LaTaN2O (Pmc21) | DD-r2SCANH | calculated largest energy gap near the Fermi level 2.287 eV | calculated highest occupied to lowest unoccupied eigenvalue gap 2.287 eV [experiment: LaTaN2O (phase not stated): optical gap = 2.0 eV (powder, diffuse reflectance onset)]
NiBaO₂ (Cmcm, orthorhombic), Si substitutional on Ni (Si(Ni)), 1 in 8 | BEEF-vdW | calculated largest energy gap near the Fermi level 0.535 eV | calculated highest occupied to lowest unoccupied eigenvalue gap 0.535 eV
chalcopyrite ZnSiAs2 (I-42d), Hg substituting for Zn, 1 in 16 | optB86b-vdW | calculated largest energy gap near the Fermi level 1.021 eV | calculated highest occupied to lowest unoccupied eigenvalue gap 1.021 eV [experiment: undoped ZnSiAs2 (chalcopyrite, I-42d): band gap = 1.7 eV (298 K)]
Nb₂Ca₂O₇ (Fd3̄m, cubic), Na substitutional on Ca (Na(Ca)), 1 in 8 | WC | calculated largest energy gap near the Fermi level 1.930 eV | calculated highest occupied to lowest unoccupied eigenvalue gap 0.000 eV [experiment: undoped Nb2Ca2O7 (phase not stated): band gap = 4.3 eV (powder)]
ordered InP₀.₇₅Sb₀.₂₅ (P1, triclinic) | HSE | calculated largest energy gap near the Fermi level 0.481 eV | calculated highest occupied to lowest unoccupied eigenvalue gap 0.481 eV
BeNa₂GeAs₂ (P3m1, trigonal), neutral Ge self-interstitial (Geᵢ), 54-atom cell | HLE16 | calculated largest energy gap near the Fermi level 0.864 eV | calculated highest occupied to lowest unoccupied eigenvalue gap 0.000 eV
In7GaSe6S2 (P3m1), neutral S vacancy (site 2 of 2), 48-atom cell | GW (G0W0@PBEsol) | calculated largest energy gap near the Fermi level 0.986 eV | calculated highest occupied to lowest unoccupied eigenvalue gap 0.986 eV
tetragonal PbO, In substitutional on Pb (In(Pb)), 1 in 16 | HSE | calculated largest energy gap near the Fermi level 1.299 eV | calculated highest occupied to lowest unoccupied eigenvalue gap 1.299 eV | M_tot per cell 1 μ_B | largest atomic spin magnetic moment 0.277 μ_B [experiment: undoped PbO (P4/nmm): band gap = 1.94 eV (300 K, optical absorption)]
B1 PbS, Sn substitutional on Pb (Sn(Pb)), 3.7% Sn | BEEF-vdW | calculated largest energy gap near the Fermi level 0.524 eV | calculated highest occupied to lowest unoccupied eigenvalue gap 0.524 eV [experiment: undoped PbS (Fm-3m): band gap = 0.41 eV (bulk)]
Ga₂HgSe₃Te (P1, triclinic), neutral Te-site vacancy (V(Te)), 35-atom cell | LDA | calculated largest energy gap near the Fermi level 0.954 eV | calculated highest occupied to lowest unoccupied eigenvalue gap 0.954 eV
JBW zeolite SiO₂, F substitutional on O (F(O)) (site 2 of 4), 1 in 24 | r²SCAN (remark: doubtful: the cell's symmetry or starting geometry may have kept it from a lower structure) | calculated largest energy gap near the Fermi level 3.034 eV | calculated highest occupied to lowest unoccupied eigenvalue gap 2.040 eV [experiment: undoped SiO2 (phase not stated): band gap = 9.0 eV (indirect)]
In2Al3P2As3 (Cm), neutral P vacancy (next to 2 Al and 2 In), 30-atom cell | mBEEF (remark: doubtful) | calculated largest energy gap near the Fermi level 0.925 eV
YCs₃F₆ (P1̄, triclinic), neutral interstitial Kr atom (Krᵢ), 30-atom cell | HSE | calculated largest energy gap near the Fermi level 8.120 eV | calculated highest occupied to lowest unoccupied eigenvalue gap 8.120 eV
Al₃Ga₃In₂P₈ (Pm, monoclinic) | r2SCAN+rVV10 | calculated largest energy gap near the Fermi level 1.713 eV | calculated highest occupied to lowest unoccupied eigenvalue gap 1.713 eV
AlIn₂P₃ (C222₁, orthorhombic), neutral P on the Al site (P(Al)), 24-atom cell | r2SCAN+D3(BJ) | calculated largest energy gap near the Fermi level 0.578 eV | calculated highest occupied to lowest unoccupied eigenvalue gap 0.000 eV
AlGa₃AsSb₃ (P1, triclinic), Ge substitutional on Sb (Ge(Sb)) (site 2 of 3), 1 in 12 | HSE | calculated largest energy gap near the Fermi level 0.450 eV | calculated highest occupied to lowest unoccupied eigenvalue gap 0.000 eV
In₃PAs₂ (P3m1, trigonal) | HISS | calculated largest energy gap near the Fermi level 0.968 eV | calculated highest occupied to lowest unoccupied eigenvalue gap 0.968 eV [experiment: In3PAs2 (alloy, F-43m): band gap = 0.7 eV (0 K, transmission edge and photoluminescence)]
ordered ZnS₀.₇₅Te₀.₂₅ (Cm, monoclinic) | SCAN+rVV10 | calculated largest energy gap near the Fermi level 1.266 eV | calculated highest occupied to lowest unoccupied eigenvalue gap 1.266 eV
Ba4O3 (P-43m), Ca substituting for Ba, 1 in 16 | HSE | calculated largest energy gap near the Fermi level 1.677 eV | calculated highest occupied to lowest unoccupied eigenvalue gap 0.406 eV
YSc6N7 (Immm), neutral Sc vacancy (site 1 of 3), 28-atom cell | HSE | calculated largest energy gap near the Fermi level 1.378 eV | calculated highest occupied to lowest unoccupied eigenvalue gap 0.000 eV
CuAsO4 (C2/c) | LC-ωPBE (remark: doubtful) | calculated largest energy gap near the Fermi level 8.269 eV
GaIn₃Se₃S, two-dimensional structure | GGA-PBEsol | calculated largest energy gap near the Fermi level 1.675 eV | calculated highest occupied to lowest unoccupied eigenvalue gap 1.675 eV
Mo₂WS₃Se₃ (P3m1, trigonal) | LDA | calculated largest energy gap near the Fermi level 0.771 eV | calculated highest occupied to lowest unoccupied eigenvalue gap 0.771 eV
CrKS₂O₈ (P3̄, trigonal), Cl substitutional on O (Cl(O)) (4-fold site), 1 in 24 | evGW0@r2SCAN | calculated largest energy gap near the Fermi level 3.591 eV | calculated highest occupied to lowest unoccupied eigenvalue gap 3.591 eV
YSc4In3N8 (Cm), P substituting for N (site 7 of 8), 1 in 16 | GGA-PBEsol | calculated largest energy gap near the Fermi level 0.926 eV | calculated highest occupied to lowest unoccupied eigenvalue gap 0.926 eV
Al₆GaP₄As₃ (Imm2, orthorhombic), C substitutional on P (C(P)) (site 2 of 2), 1 in 8 | HSE | calculated largest energy gap near the Fermi level 1.585 eV | calculated highest occupied to lowest unoccupied eigenvalue gap 0.000 eV
melilite-type MnSr₂Si₂O₇ | HSE12s | calculated largest energy gap near the Fermi level 4.484 eV | calculated highest occupied to lowest unoccupied eigenvalue gap 4.484 eV | largest atomic spin magnetic moment 4.314 μ_B
VZn₂O₄ (Imma, orthorhombic), Al substitutional on Zn (Al(Zn)) (6-fold site), 1 in 8 | HSE (remark: doubtful) | calculated largest energy gap near the Fermi level 1.591 eV
CaB₂SiO₆ (R3̄, rhombohedral), S substitutional on O (S(O)), 4.17% S | evGW@r2SCAN | calculated largest energy gap near the Fermi level 7.766 eV | calculated highest occupied to lowest unoccupied eigenvalue gap 7.766 eV
SnAg₂GeBr₆ (R3, rhombohedral), I substitutional on Br (I(Br)) (site 1 of 2), 1 in 18 | M06-2X | calculated largest energy gap near the Fermi level 5.760 eV | calculated highest occupied to lowest unoccupied eigenvalue gap 5.760 eV
CsPH (P1) | HSE | calculated largest energy gap near the Fermi level 2.732 eV | calculated highest occupied to lowest unoccupied eigenvalue gap 2.732 eV
MgCa₂Li₄Si₂N₆ (C2/m, monoclinic), Pb substitutional on Li (Pb(Li)), 1 in 12 | LDA (remark: doubtful) | calculated largest energy gap near the Fermi level 1.047 eV